Formula & Symmetry & System & Method & Remark & Result & observed \\
\hline
Br5Cl7Cs4Sn4 & Pm & - & r2SCAN+D3(BJ) & doubtful & reciprocal of the direction-averaged inverse hole effective mass 2.479 mₑ & - \\
Br3CdCl3RbSb & P1 & [100] axis strained uniaxially by +0.8% & r2SCAN & - & calculated smallest direct gap 3.462 eV & - \\
Al3As3GaSb & R3m & [1-100] axis strained uniaxially by -2.4% & r2SCAN & - & mean atomic volume 24.0 Å³/atom & - \\
HfIrMoZr & P4mm & - & SCAN & doubtful: it includes the strain energy of another functional's geometry & heat of formation -0.60 eV per atom & - \\
AlCu2ScSe4 & I-42m & +1% biaxial strain parallel to (001) & BLYP & - & strain-induced change in total energy 1.026 meV per atom; average in-plane stress (tensile positive) 0.674 GPa & - \\
LiNbO3-type zinc metagermanate & R3c & [11-20] axis strained uniaxially by +2% & rigid-ion Morse (force field) & - & mean atomic volume 9.5 Å³/atom & - \\
CaMnO6Si2 & R-3 & [11-20] axis strained uniaxially by -3% & r2SCAN & - & mean atomic volume 12.6 Å³/atom & unstrained CaMnO6Si2 (C2/c): volume 11.65 Å³/atom (diffraction) \\
Be2Cd3STe4 & R3m & - & r2SCAN & without LO-TO splitting & maximum zone-center phonon frequency (no LO-TO splitting) 513 cm^-1 & - \\
ordered W0.625Mo0.375 & P-4m2 & - & PBEsol & - & single-crystal elastic constant C44 93.29 GPa; ν_H 0.312; v_L (polycrystal) 5.471 km/s; polycrystalline shear wave velocity 2.862 km/s; θ_D from the mean sound velocity 379.8 K & - \\
ordered Ga0.5Al0.5As & P3m1 & +1.5% biaxial strain in (0001), no Poisson relaxation & r2SCAN & - & mean NN distance 2.478 Å; shortest bond length from Al to its first coordination sphere 2.477 Å; d_max from Al to its first coordination shell 2.481 Å & - \\
Cu2GePd3 & Cmmm & - & MACE-MPA-0 (machine-learned potential) & without LO-TO splitting & maximum zone-center phonon frequency (no LO-TO splitting) 203 cm^-1 & - \\
HgMg2Te6Zn3 & P3m1 & - & optB88-vdW & doubtful: it includes the strain energy of another functional's geometry & heat of formation -0.53 eV per atom & - \\